Computed values

## ilmenite-type ZnSnO3 (R-3), +0.5% biaxial strain in the (0001) plane
rigid-ion Morse (force field) results
energy relative to the unstrained cell: 0.610 meV/atom
mean in-plane stress, positive in tension: 1.729 GPa

## Ga₂AsSb (Pmn2₁)
DFT (r2SCAN) results
lowest optical phonon at the zone centre (negative if imaginary): 49.91 cm⁻¹

## ZrCo₂K₂O₆ (C2/m)
PBE+U results
largest spin moment on one atom: 2.900 μB

## Pb₂SSe (P1̄), P1̄ atomic arrangement
DFT (LDA) results
energy relative to the C2/m order: 1.390 meV/atom

## Mg₄TeSe₃ (R3m), -2% (0001) biaxial strain
RPBE results
energy relative to the unstrained cell: 5.746 meV/atom
mean in-plane stress, positive in tension: -1.571 GPa

## SnO₂ (Fddd)
PBE+D3 results
volume: 23.3 Å³ per atom
experiment: SnO2 (P42/mnm): volume 11.92 Å³/atom (diffraction)

## R8 Si (R-3)
DFT (PBE) results
transverse speed of sound in a polycrystal: 4.992 km/s
elastic Debye temperature: 622.8 K
experiment: Si (Fd-3m): transverse speed of sound 5.41 km/s; Si (diamond, Fd-3m): Debye temperature 650 K (0 K)

## tiemannite (HgSe), -1.2% (111) biaxial strain
DFT (PBEsol) results
remark: without LO-TO splitting
top optical phonon: 132 cm⁻¹
experiment: unstrained HgSe (F-43m): highest zone-centre phonon 133 cm⁻¹ (90 K, Raman scattering)